[mBEEF] CuMg2Si2 [P4/mbm, tetragonal]: computed band gap = 0.0 eV
[optB88-vdW] ordered Mg0.4Cd0.6Te [I-4m2, tetragonal], uniaxially strained by +2.4% along [100]: computed smallest direct gap = 1.111 eV; vs experiment: Mg0.4Cd0.6Te (alloy, F-43m): band gap 2.35 eV (film, 5 K)
[TM] ordered Sc0.5Al0.5N [C2/m, monoclinic], uniaxially strained by +2% along [100]: energy relative to the unstrained cell = 5.230 meV/atom, uniaxial stress, positive in tension = 8.860 GPa
[BLYP] AuGa2Ti [P4/mmm, tetragonal], in the TiAuAl2 lattice (remark: without LO-TO splitting): highest zone-center phonon = 214 cm⁻¹
[BLYP+SOC] LaPt2Sn [R-3m], on the lattice of LaPt2Ga: computed band gap = 0.0 eV
[DFT-PBEsol] Cu3Mg2Sc [P4/mmm, tetragonal] (remark: without LO-TO splitting): highest zone-center phonon = 268 cm⁻¹
[LDA+SOC] FePdPt2 [P4/mmm], -1.5% uniaxial strain along [110]: magnetic moment = 1.0 μB per atom
[PBEsol+SOC] Rh3Sb [Pm-3m, cubic], +2.4% (001) biaxial strain, out-of-plane dimension fixed: lowest optical phonon at the zone centre (negative if imaginary) = 99.35 cm⁻¹
[DFT (r2SCAN)] Al5Nb [R-3c, rhombohedral]: formation energy = -0.3 eV per atom
[DFT (r2SCAN)] Bi2BrLaO4 [P4/mmm, tetragonal], uniaxially strained by -1.6% along [100]: lowest optical phonon at the zone centre (negative if imaginary) = 52.46 cm⁻¹, mean electronic relative permittivity = 5.451, long-wavelength refractive index (mean over directions) = 2.335
[r²SCAN+D3(BJ)] CsNa2NbO4 [I-42m, tetragonal], -3% equibiaxial strain in (001): lowest optical phonon at the zone centre (negative if imaginary) = 89.16 cm⁻¹, mean electronic relative permittivity = 2.898, long-wavelength refractive index (mean over directions) = 1.702, birefringence (extraordinary less ordinary index) = 0.010
[BLYP] magnesium indium selenide [P-42m, tetragonal]: formation energy = -0.8 eV per atom
[DFT (r2SCAN)] ordered Si0.5Ge0.125Sn0.375 [P2, monoclinic], uniaxially strained by +2.4% along [001]: lattice constant a = 5.827 Å, lattice constant b = 5.885 Å, lattice constant c = 6.020 Å, density = 4.353 g/cm³, mean distance to the nearest neighbour = 2.498 Å, shortest distance from Sn to its first shell of neighbours = 2.590 Å
[DFT-PBEsol] ordered Ge0.875Si0.125 [Cm, monoclinic]: lowest optical phonon at the zone centre (negative if imaginary) = 58.45 cm⁻¹
[PET-OMat-S+D3(BJ) (machine-learned potential)] ordered In0.75Al0.25Sb [Pm, monoclinic] (remark: without LO-TO splitting): highest zone-center phonon = 297 cm⁻¹
[SevenNet-l3i5 (machine-learned potential)] ordered Cs0.25Na0.25K0.5I [P2/m, monoclinic]: formation energy = -1.5 eV per atom